| Compound | Symmetry | Case | Method | Calculated energy gap [eV] | lab value |
|---|---|---|---|---|---|
| rocksalt sodium chloride | No. 225 | at 2 GPa | GW (G0W0 from PBEsol) | 8.27 | NaCl (Fm-3m) at ambient pressure: band gap = 8.97 eV |
| LiGaSe2 | I-42d | - | DFT-r2SCAN | 2.74 | band gap = 3.4 eV (powder, optical band gap) |
| zincblende cadmium sulfide | - | - | DFT-HSE06 | 1.86 | band gap = 2.42 eV (sphalerite, 298 K) |
| rhombohedral sodium tantalum nitride (NaTaN2) | No. 166 | - | DFT-PBEsol | 1.23 | - |